Within DFT-r2SCAN, CoSb2-type iridium pernitride (ε_[100] = -0.75%, uniaxial) is found to have a volume of 9.1 Å³/atom.
LaPdPb2Si (I4mm) was studied in DFT (LDA), where its volume equals 23.3 Å³/atom.
Within DFT-PBEsol, MgNi2In (P4/mmm) is found to have an elastic Debye temperature of 331.4 K.
Ti3VC2Si2 (Pm) was studied in DFT-PBEsol, where its shear modulus (Hill average) equals 89.59 GPa, its Young's modulus (Hill average) equals 229.2 GPa, its Poisson's ratio (Hill average) equals 0.279, its longitudinal speed of sound in a polycrystal equals 7.954 km/s, its transverse speed of sound in a polycrystal equals 4.402 km/s and its elastic Debye temperature equals 631.9 K.
Within MACE-MPA-0 (machine-learned potential), CaTiCu2 (P4/mmm) is found to have an elastic constant C44 of 30.00 GPa, a Poisson's ratio (Hill average) of 0.288, a longitudinal speed of sound in a polycrystal of 4.744 km/s, a transverse speed of sound in a polycrystal of 2.588 km/s and an elastic Debye temperature of 326.4 K.
Heusler MnPd2Ge was studied in optPBE-vdW, where its density of states within about 0.2 eV of the Fermi level equals 0.555 states/eV per atom, its mean Fermi velocity equals 5.275 10⁵ m/s, its spin polarisation near the Fermi level equals -3.79 % and its largest spin moment on one atom equals 3.850 μB.
V5Al (Cmmm) was studied in DFT-HSE06, where its lowest optical phonon at the zone centre (negative if imaginary) equals 160.0 cm⁻¹.
VPd3 (P4/mmm) was studied in DFT-PBEsol, where its density of states within about 0.4 eV of the Fermi level equals 0.984 states/eV per atom and its highest zone-centre vibration of the computed cell equals 269.4 cm⁻¹.
When BeSe (F-43m) is measured, the electronic permittivity is 6.1. zincblende beryllium selenide was studied in DFT-PBEsol, where its mean electronic relative permittivity equals 6.113, its long-wavelength refractive index (mean over directions) equals 2.472 and its birefringence (extraordinary less ordinary index) equals 0.000.
Within HISS, BaZnCd3 (I4mm) is found to have a computed band gap of 0.00 eV.
Within DFT-HSE06, Cu3Au-type NbIr3 (ε_[110] = +3%, uniaxial) (remark: without LO-TO splitting) is found to have a highest zone-center phonon frequency of 186 cm-1.
Within DFT-HSE06, W2SnP (P4mm) is found to have a lowest optical phonon at the zone centre (negative if imaginary) of 116.7 cm⁻¹.